DFT (PBE) run on ordered Cd0.5Zn0.5Se [P3m1] finished: lowest optical phonon frequency at Γ (imaginary shown as negative) = 41.97 cm⁻¹
DFT (PBEsol) run on cubic BaTiO3 [Pm-3m], -4.5% biaxial strain in the (110) plane, other dimensions held finished: calculated direct band gap = 1.728 eV; vs experiment: unstrained BaTiO3 (Pm-3m): band gap 3.41 eV (thermal gap from high-temperature equilibrium conductivity (above 600 C), conductivity minimum vs PO2)
DFT (PBEsol) run on GaIn2Sb3 [I-4m2] finished: E_f = -0.1 eV/atom
DFT (PBE) run on In2GaSb2As [P3m1] finished: E_f = -0.1 eV/atom
r2SCAN meta-GGA run on Zr3Hf3N4O6 [Cm], +1% uniaxial strain along [010] finished: volume per atom = 14 Å³ per atom
r2SCAN meta-GGA run on AuCo4In3 [P-6m2], at 5 GPa finished: density of states within about 0.2 eV of the Fermi energy = 0.870 states/eV per atom, spin polarization near the Fermi level = -65.73 %, maximum local spin moment = 2.102 μ_B
HSE06 hybrid DFT run on Ni2Rb3KO4 [Amm2], -2.4% biaxial strain in the (001) plane finished: calculated electronic band gap = 3.7 eV
DFT (PBEsol) run on ZrWAl6 [C2/m] finished: volume per atom = 16 Å³ per atom
DFT (PBE) run on ordered Cd0.2Hg0.8S [I-4m2], +4.5% uniaxial strain along [110] finished: average transverse strain = -1.871 %
HSE06 hybrid DFT run on samarium oxychloride [P4/nmm] finished: magnetic moment per atom = 1.7 μB per atom
rev-vdW-DF2 run on CdI2-type FeBr2 [P-3m1], on the lattice of CoBr2 finished: average distance from each atom to its closest neighbor = 2.599 Å, mean bond length between the Fe site and its 6 nearest neighbours = 2.599 Å
PBE+D3(BJ) run on WSSe [P-3m1], +3% shear strain between [1-100] and [11-20] finished: static dielectric constant κ = 13
PET-OMAD-S (machine-learned potential) run on SiGe11 [P3m1] (remark: without LO-TO splitting) finished: highest-frequency Γ mode without LO–TO splitting = 380 cm⁻¹
rev-vdW-DF2 run on L12 LaPb3 [Pm-3m] finished: lowest optical phonon frequency at Γ (imaginary shown as negative) = 55.78 cm⁻¹
PBE0@PBE run on GaIn3Li4Se8 [R3m], -0.5% biaxial strain in the (0001) plane finished: calculated electronic band gap = 1.6 eV
DFT (PBEsol) run on scheelite-type potassium perruthenate, +1.5% biaxial strain in the (110) plane finished: lattice parameter c = 12.77 Å, volumetric mass density = 3.341 g cm⁻³, average distance from each atom to its closest neighbor = 1.906 Å, shortest Ru–neighbor distance in the first coordination shell = 1.730 Å, distance from Ru to its farthest first-shell neighbor = 1.730 Å, strain along the (110) plane normal = -1.113 %; vs experiment: unstrained KRuO4 (I41/a): density 3.32 g/cm³; unstrained KRuO4 (scheelite type, I41/a): a = 5.609, c = 12.991 Å (X-ray diffraction)
r2SCAN meta-GGA run on ScIn5N6 [R3] finished: hole effective mass (harmonic mean over directions) = 0.379 mₑ
DFT (PBE) run on TiSiC2 [P63mc], +3% uniaxial strain along [0001] finished: E_strain = 10.01 meV per atom, σ_uniaxial (tensile > 0) = 9.215 GPa
HSE06@PBE run on ordered Ga0.5Al0.5As [P3m1], +4.5% biaxial strain in the (0001) plane finished: calculated direct band gap = 0.660 eV
r2SCAN meta-GGA run on FePtK3O4 [Cmcm] finished: magnetic moment per atom = 0.0 μB per atom
DFT-LDA run on ordered Cd0.25Zn0.75O [C2/m] finished: volume per atom = 10 Å³ per atom
DFT (PBE) run on L12 AgPt3 [Pm-3m] finished: volume per atom = 16 Å³ per atom; vs experiment: volume 14.83 Å³/atom (diffraction)
DFT (PBE) run on ordered Ge0.5Si4.5C [P3m1], +2.25% biaxial strain in the (0001) plane, other dimensions held finished: average distance from each atom to its closest neighbor = 2.188 Å, shortest Ge–neighbor distance in the first coordination shell = 2.360 Å, distance from Ge to its farthest first-shell neighbor = 2.432 Å
HSE03 run on ordered In0.5Ga0.5Se, two-dimensional crystal, +1.6% uniaxial strain along a shortest lattice vector (remark: doubtful) finished: electron affinity χ = 4.3 eV